Computed values

* W2BiErO9 (space group No. 62): B3LYP cell parameter a 32.319 Å, b lattice parameter 5.696 Å, lattice parameter c 3.967 Å; vs experiment: a = 32.112, b = 5.64, c = 3.958 Å (293 K, diffraction, on the paper's own axes)
* Cu2ZnSnS4 (space group I-4): BEEF-vdW cell parameter a 5.512 Å, lattice parameter c 11.007 Å; vs experiment: a = 5.427, c = 10.84 Å (kesterite)
* BiRbGeS4 (space group No. 14): rev-vdW-DF2 cell parameter a 6.601 Å, b lattice parameter 6.791 Å, lattice parameter c 17.820 Å, lattice parameter β 108.26 deg
* ZnCs2Ge3S8 (space group No. 14): PBEsol cell parameter a 7.229 Å, b lattice parameter 16.843 Å, lattice parameter c 14.997 Å, lattice parameter β 121.65 deg
* cesium antimony iodide (Cs3Sb2I9) (space group No. 164): RPBE cell parameter a 9.060 Å, lattice parameter c 11.224 Å; vs experiment: a = 8.407, c = 10.399 Å (layered polymorph, 300 K, powder XRD)
* rock-salt sodium fluoride (space group No. 225): SCAN cell parameter a 4.543 Å; vs experiment: a = 4.62 Å (298 K, x-ray diffraction)
* Tl2TeI6 (space group No. 14): vdW-DF2 cell parameter a 8.175 Å, b lattice parameter 8.624 Å, lattice parameter c 14.264 Å, lattice parameter β 124.17 deg; vs experiment: a = 7.765, b = 8.174, c = 13.756 Å (X-ray powder diffraction, on the paper's own axes)
* aluminum tungstate (Al2W3O12) (space group No. 60): LDA cell parameter a 12.467 Å, b lattice parameter 8.996 Å, lattice parameter c 9.082 Å